DFT results

BiNiGd [F-43m, #216]
functional: DFT (PBEsol)
Poisson's ratio (Hill average): 0.253
longitudinal speed of sound in a polycrystal: 3.850 km/s
transverse speed of sound in a polycrystal: 2.213 km/s
elastic Debye temperature: 260.7 K

Co [Fm-3m]
functional: DFT (PBE)
remark: doubtful
Poisson's ratio (Hill average): 0.293
longitudinal speed of sound in a polycrystal: 6.202 km/s
expt.: Poisson's ratio 0.337 (β (fcc), 298 K); Co (P63/mmc): longitudinal speed of sound 5.88 km/s (293 K)

antifluorite beryllium carbide
functional: DFT-LDA
Poisson's ratio (Hill average): 0.086
longitudinal speed of sound in a polycrystal: 14.63 km/s
transverse speed of sound in a polycrystal: 9.846 km/s
elastic Debye temperature: 1712 K
expt.: Poisson's ratio 0.1

Ga4As3P [P-43m]
functional: r2SCAN meta-GGA
Poisson's ratio (Hill average): 0.231
Vickers hardness (empirical estimate): 7.519 GPa
longitudinal speed of sound in a polycrystal: 5.324 km/s
transverse speed of sound in a polycrystal: 3.149 km/s
elastic Debye temperature: 370.1 K

cubic strontium zirconium oxide
functional: DFT (PBE)
Poisson's ratio (Hill average): 0.255
longitudinal speed of sound in a polycrystal: 7.263 km/s
transverse speed of sound in a polycrystal: 4.165 km/s
elastic Debye temperature: 564.1 K
expt.: SrZrO3 (Pnma): Poisson's ratio 0.25

beta-AgLi [Pm-3m, #221]
functional: revPBE+D3(BJ)
Poisson's ratio (Hill average): 0.331

willemite-II silicon nitride
functional: r2SCAN meta-GGA
Poisson's ratio (Hill average): 0.250
Vickers hardness (empirical estimate): 24.87 GPa
longitudinal speed of sound in a polycrystal: 11.91 km/s
transverse speed of sound in a polycrystal: 6.875 km/s
elastic Debye temperature: 1071 K
expt.: Si3N4 (phase not stated): Vickers hardness 17 GPa, longitudinal speed of sound 10607 m/s (ceramic), transverse speed of sound 6.3 km/s, Debye temperature 1150 K; Si3N4 (β, P63/m): Poisson's ratio 0.25

TaSi<sub>3</sub>Ge<sub>4</sub> [P-43m, #215]
functional: DFT (PBEsol)
Poisson's ratio (Hill average): 0.367
longitudinal speed of sound in a polycrystal: 4.604 km/s
transverse speed of sound in a polycrystal: 2.112 km/s
elastic Debye temperature: 250.6 K

AuCu3-type In<sub>3</sub>Y
functional: PW91
Poisson's ratio (Hill average): 0.310
longitudinal speed of sound in a polycrystal: 3.472 km/s
transverse speed of sound in a polycrystal: 1.822 km/s
elastic Debye temperature: 207.0 K

AlInO<sub>3</sub> [Pm-3m, #221]
functional: DFT-LDA
Poisson's ratio (Hill average): 0.292
longitudinal speed of sound in a polycrystal: 7.150 km/s
transverse speed of sound in a polycrystal: 3.872 km/s
elastic Debye temperature: 604.3 K

cubic strontium titanium oxide
functional: DFT (PBEsol)
Poisson's ratio (Hill average): 0.235
longitudinal speed of sound in a polycrystal: 8.182 km/s
transverse speed of sound in a polycrystal: 4.817 km/s
elastic Debye temperature: 695.5 K
expt.: Poisson's ratio 0.226 (perovskite, cubic, 298 K, Hill average of single-crystal constants, ultrasonic pulse), longitudinal speed of sound 8.03 km/s (perovskite, isotropic aggregate), transverse speed of sound 4.77 km/s (perovskite, isotropic aggregate), Debye temperature 689.6 K (perovskite, 298 K, from elastic constants, from room-temperature elastic constants)

BaCaTi2O6 [Fm-3m, No. 225], on the lattice of BaSrTi2O6
functional: DFT (PBEsol)
Poisson's ratio (Hill average): 0.237
longitudinal speed of sound in a polycrystal: 7.940 km/s
transverse speed of sound in a polycrystal: 4.663 km/s
elastic Debye temperature: 669.1 K

rock-salt lead(II) selenide
functional: vdW-DF-cx
Poisson's ratio (Hill average): 0.264
longitudinal speed of sound in a polycrystal: 3.424 km/s
transverse speed of sound in a polycrystal: 1.939 km/s
elastic Debye temperature: 208.2 K
expt.: Poisson's ratio 0.28, longitudinal speed of sound 3200 m/s (300 K, ultrasonic pulse-echo), transverse speed of sound 1760 m/s (NaCl type), Debye temperature 138 K (200 K, calorimetric)

antiperovskite La3AlN [Pm-3m]
functional: DFT (PBEsol)
Poisson's ratio (Hill average): 0.239
longitudinal speed of sound in a polycrystal: 4.703 km/s
transverse speed of sound in a polycrystal: 2.755 km/s
elastic Debye temperature: 309.3 K

rock-salt NaCl [Fm-3m, #225]
functional: DFT (PBEsol)
Poisson's ratio (Hill average): 0.255
longitudinal speed of sound in a polycrystal: 4.590 km/s
transverse speed of sound in a polycrystal: 2.633 km/s
elastic Debye temperature: 310.5 K
expt.: Poisson's ratio 0.248 (isotropic-solid value), longitudinal speed of sound 4.53 km/s (298 K), transverse speed of sound 2.65 km/s (halite), Debye temperature 321 K (cubic, single crystal)

IrPd<sub>3</sub> [Pm-3m, #221]
functional: DFT (PBEsol)
Poisson's ratio (Hill average): 0.327
longitudinal speed of sound in a polycrystal: 5.075 km/s
transverse speed of sound in a polycrystal: 2.575 km/s
elastic Debye temperature: 353.7 K

germanium(IV) nitride [I-43d, #220]
functional: DFT (PBEsol)
Poisson's ratio (Hill average): 0.274
Vickers hardness (empirical estimate): 15.20 GPa
longitudinal speed of sound in a polycrystal: 7.493 km/s
transverse speed of sound in a polycrystal: 4.178 km/s
elastic Debye temperature: 617.8 K
expt.: Ge3N4 (Fd-3m): Vickers hardness 25 GPa (load 5 N)

ordered Si<sub>0.875</sub>Ge<sub>0.125</sub> [P-43m, #215]
functional: DFT-LDA
Poisson's ratio (Hill average): 0.230
Vickers hardness (empirical estimate): 9.337 GPa
longitudinal speed of sound in a polycrystal: 7.954 km/s
transverse speed of sound in a polycrystal: 4.708 km/s
elastic Debye temperature: 571.7 K

boron nitride [F-43m, #216]
functional: DFT (PBE)
Poisson's ratio (Hill average): 0.119
Vickers hardness (empirical estimate): 57.75 GPa
longitudinal speed of sound in a polycrystal: 15.97 km/s
transverse speed of sound in a polycrystal: 10.50 km/s
elastic Debye temperature: 1891 K
expt.: Poisson's ratio 0.12 (cubic, polycrystal, 298 K), Knoop hardness 4700 kgf/mm² (cubic), longitudinal speed of sound 16365 m/s (cubic, polycrystal, sintered single-phase compact), transverse speed of sound 11200 m/s (zinc blende, orientational average, inelastic X-ray scattering), Debye temperature 1700 K (zincblende, derived from infrared spectrum, infrared spectroscopy)

CuIrW<sub>2</sub> [Pmm2, #25]
functional: DFT (PBE)
Poisson's ratio (Hill average): 0.329
longitudinal speed of sound in a polycrystal: 4.930 km/s
transverse speed of sound in a polycrystal: 2.491 km/s
elastic Debye temperature: 339.6 K

CsRbSnCl6 [F-43m]
functional: DFT (PBE)
Poisson's ratio (Hill average): 0.282
longitudinal speed of sound in a polycrystal: 2.252 km/s
transverse speed of sound in a polycrystal: 1.241 km/s
elastic Debye temperature: 128.6 K

caesium bismuthide [Fm-3m, #225]
functional: DFT-LDA
Poisson's ratio (Hill average): 0.301

B2 cesium chloride
functional: DFT (PBE)
Poisson's ratio (Hill average): 0.303
longitudinal speed of sound in a polycrystal: 2.895 km/s
transverse speed of sound in a polycrystal: 1.538 km/s
elastic Debye temperature: 156.5 K
expt.: Poisson's ratio 0.27, longitudinal speed of sound 2.809 km/s (CsCl type, 298 K, Hill average from single-crystal constants, ultrasonic pulse), transverse speed of sound 1.586 km/s (CsCl type, 298 K, Hill average from single-crystal constants, ultrasonic pulse), Debye temperature 175 K

cubic rubidium manganese trifluoride
functional: DFT (PBE)
remark: not the ground state
Poisson's ratio (Hill average): 0.303
longitudinal speed of sound in a polycrystal: 4.870 km/s
transverse speed of sound in a polycrystal: 2.589 km/s
elastic Debye temperature: 342.5 K
expt.: Poisson's ratio 0.284 (cubic perovskite, 300 K, Hill average of measured single-crystal elastic constants, ultrasonic pulse), longitudinal speed of sound 5.109 km/s (cubic perovskite, 295 K, Hill average of single-crystal elastic constants, ultrasonic pulse), transverse speed of sound 2.811 km/s (cubic perovskite, 295 K, Hill average of single-crystal elastic constants, ultrasonic pulse), Debye temperature 376.7 K (cubic perovskite, 300 K, from elastic constants, from Hill-average sound velocities, ultrasonic pulse)

A15 Mo3Si [Pm-3n]
functional: DFT (PBEsol)
Poisson's ratio (Hill average): 0.278
longitudinal speed of sound in a polycrystal: 7.055 km/s
transverse speed of sound in a polycrystal: 3.910 km/s
elastic Debye temperature: 533.4 K
expt.: Debye temperature 560 K (polycrystal, calorimetric, low-temperature specific heat)

elpasolite YNaRb<sub>2</sub>F<sub>6</sub>
functional: vdW-DF-cx
Poisson's ratio (Hill average): 0.245
longitudinal speed of sound in a polycrystal: 4.226 km/s
transverse speed of sound in a polycrystal: 2.455 km/s
elastic Debye temperature: 310.4 K

diamond cubic silicon [Fd-3m, #227]
functional: optB86b-vdW
Poisson's ratio (Hill average): 0.223
Vickers hardness (empirical estimate): 9.361 GPa
longitudinal speed of sound in a polycrystal: 8.695 km/s
transverse speed of sound in a polycrystal: 5.194 km/s
elastic Debye temperature: 627.4 K
expt.: Poisson's ratio 0.28 (298 K), Knoop hardness 1150 kgf/mm² (diamond, 300 K), longitudinal speed of sound 9 km/s (293 K), transverse speed of sound 5.84 km/s (approximate), Debye temperature 625 K (diamond type)

B1 lead(II) telluride
functional: vdW-DF-cx
Poisson's ratio (Hill average): 0.245
longitudinal speed of sound in a polycrystal: 3.180 km/s
transverse speed of sound in a polycrystal: 1.849 km/s
elastic Debye temperature: 187.8 K
expt.: Poisson's ratio 0.26, longitudinal speed of sound 2910 m/s (300 K, ultrasonic pulse-echo), transverse speed of sound 1600 m/s (NaCl type), Debye temperature 125 K (cubic, single crystal)

full-Heusler AlFe<sub>2</sub>Ta
functional: DFT (PBE)
Poisson's ratio (Hill average): 0.239
longitudinal speed of sound in a polycrystal: 6.315 km/s
transverse speed of sound in a polycrystal: 3.696 km/s
elastic Debye temperature: 519.3 K

lithium iodide [Fm-3m, #225]
functional: DFT (PBEsol)
Poisson's ratio (Hill average): 0.229
longitudinal speed of sound in a polycrystal: 3.138 km/s
transverse speed of sound in a polycrystal: 1.861 km/s
elastic Debye temperature: 207.9 K
expt.: Poisson's ratio 0.264 (single crystal, 300 K), longitudinal speed of sound 2.844 km/s (NaCl structure, polycrystal, derived from elastic constants and density, VRH average), transverse speed of sound 1.608 km/s (isotropic speed), Debye temperature 178 K (rocksalt, from elastic constants, low-temperature limit)

gallium(III) nitride [Fm-3m, #225], fixed AlN cell
functional: DFT (PBEsol)
Poisson's ratio (Hill average): 0.259
longitudinal speed of sound in a polycrystal: 9.164 km/s
transverse speed of sound in a polycrystal: 5.226 km/s
elastic Debye temperature: 855.0 K
expt.: unstrained GaN (P63mc): longitudinal speed of sound 7.8 km/s (from the single-crystal elastic constants), transverse speed of sound 4.44 km/s (from the single-crystal elastic constants); unstrained GaN (wurtzite, P63mc): Poisson's ratio 0.23, Debye temperature 600 K

rock-salt magnesia
functional: DFT (PBEsol)
remark: doubtful
Poisson's ratio (Hill average): 0.186
longitudinal speed of sound in a polycrystal: 9.532 km/s
expt.: Poisson's ratio 0.18 (298 K), longitudinal speed of sound 9.707 km/s (rock salt, 300 K, Hill average from single-crystal constants, ultrasonic pulse)